compound  symmetry  system  method  remark  result  lab value
TiPtSi  No. 216  at a pressure of 12 GPa  PBEsol+DMFT  -  max. long-lived d moment (PM state) 0.000 μ_B; maximum short-time (τ = 0) d-shell moment 1.577 μ_B  -
CaF2-type CoSi2  -  (111)-plane biaxial strain: +2%  r²SCAN+rVV10  -  DOS within ~0.2 eV of EF 0.334 states/eV per atom; ⟨vF⟩ 7.590 10⁵ m/s; intraband plasma frequency ωp (isotropic average) 6.431 eV; Drude plasma frequency for light polarized in the basal plane 6.385 eV; Drude plasma energy ħω_p along the c axis 6.521 eV; ρ × λ (directional average) 9.492 10⁻¹⁶ Ω m²  unstrained CoSi2 (Fm-3m): plasma energy 5.8 eV (optical)
MoRu2Co  No. 123  cell parameters taken from TaRu2Co  PBEsol+SOC  -  DOS within ~0.2 eV of EF 0.936 states/eV per atom; largest atomic spin magnetic moment 0.002 μ_B  -
LaPtCu2  R3m  on the lattice of LaNiCu2  r2SCAN meta-GGA  without LO-TO splitting  top zone-centre optical mode 255 cm⁻¹  -
D022 VPt3  I4/mmm  +0.75% uniaxial strain along [110]  r2SCAN meta-GGA  -  cell volume per atom 14.8 A^3/atom  unstrained VPt3 (I4/mmm): volume 14.36 Å³/atom (diffraction)
Au2SnGeTe4  No. 42  cell parameters taken from Ag2SnGeTe4  r2SCAN meta-GGA  -  lowest zone-centre optic mode frequency (negative when imaginary) -26.47 cm⁻¹  -
Ti3TaN  Pm-3m  -  HSE06 hybrid DFT  without LO-TO splitting  top zone-centre optical mode 582 cm⁻¹  -
LaCdAsO  No. 129  cell parameters taken from LaZnAsO  DFT-LDA  without LO-TO splitting  top zone-centre optical mode 458 cm⁻¹  -
ScIr2RhB2  No. 65  -  PET-OMat-S (machine-learned potential)  -  K0 243 GPa  -
Hf2NbC3  No. 164  -  PET-OMat-S (machine-learned potential)  -  K0 246 GPa  -
w-BN  -  -3% [11-20] uniaxial strain  PET-OMat-S (machine-learned potential)  -  total energy per atom referenced to zero strain 15.43 meV per atom; uniaxial tensile stress (negative in compression) -28.50 GPa  -
Ta2Nb4CN2  No. 5  -  DFT (PBEsol)  -  enthalpy of formation -0.93 eV per atom  -
TaIr2Cu  No. 139  -  BLYP  -  enthalpy of formation -0.48 eV per atom  -
Zr2MoAu  No. 225  (001)-plane biaxial strain: +3%  r2SCAN meta-GGA  -  calculated bandgap energy 0.00 eV  -
Mg2OS  Pmmn  +1.6% biaxial strain in the (001) plane  DD-PBE0  -  calculated lowest direct bandgap 4.776 eV  -
InFeB2O6  No. 148  -  LDA+U  not the ground state  largest atomic spin magnetic moment 4.304 μ_B  -
Cd2ZnSe2Te  No. 119  -  DFT (PBEsol)  without LO-TO splitting  top zone-centre optical mode 191 cm⁻¹  -
Mg2Cd3STe4  No. 160  -  r2SCAN meta-GGA  without LO-TO splitting  top zone-centre optical mode 299 cm⁻¹  -
TiRhBi  F-43m  -  vdW-DF3-opt2  -  lowest zone-centre optic mode frequency (negative when imaginary) 179.1 cm⁻¹  -
CaMgYZn  No. 99  -  DFT (PBEsol)  -  ⟨vF⟩ 2.913 10⁵ m/s; polycrystalline shear modulus in the Voigt-Reuss-Hill approximation 22.35 GPa; isotropic Young's modulus in the Voigt–Reuss–Hill (VRH) scheme 56.32 GPa; C11 64.45 GPa; C12 25.82 GPa; C13 32.56 GPa  -
double perovskite Ba2CdWO6  -  -  HSEsol  -  calculated bandgap energy 4.54 eV  -
CsKBe2Br6  No. 8  -  r2SCAN meta-GGA  -  enthalpy of formation -1.64 eV per atom  -
AgGaGeS4  No. 82  -  DFT (PBEsol)  -  electron effective mass m* 0.26 m_0  -
LiZrPdAl  No. 216  -  DFT (PBEsol)  without LO-TO splitting  top zone-centre optical mode 411 cm⁻¹  -
rock-salt BaO  Fm-3m  +3% shear strain between [001] and [110]  DFT-LDA  -  total energy per atom referenced to zero strain 2.030 meV per atom; shearing stress 1.064 GPa  -
InGa4P5  No. 119  -  PET-OMat-S+D3(BJ) (machine-learned potential)  -  cell volume per atom 21.2 A^3/atom  -
P4O2S2TeSe  No. 8  -  r²SCAN+D3(BJ)  -  ρ_calc 3.684 g/cc; average nearest-neighbor distance 1.980 Å; a 10.68 Å; b 3.800 Å; lattice parameter c 9.649 Å; β (conventional cell) 100.9 deg  -
ZnAg3  No. 221  -  rSCAN  -  DOS within ~0.2 eV of EF 0.258 states/eV per atom; ⟨vF⟩ 13.10 10⁵ m/s  -
yavapaiite-type BaGeP2O8  No. 12  -  B1WC  -  calculated bandgap energy 6.33 eV  -
SrZnOTe  No. 186  -  GW (G0W0@r²SCAN)  -  calculated bandgap energy 3.26 eV  -
Cd3ZnSe4  No. 160  -  r²SCAN+D4  doubtful  relative permittivity εr (electronic contribution, averaged over directions) 6.577; polarization-averaged long-wavelength refractive index 2.564  -
RhPtSi  F-43m  -  HSE06 hybrid DFT  -  cell volume per atom 14.6 A^3/atom  -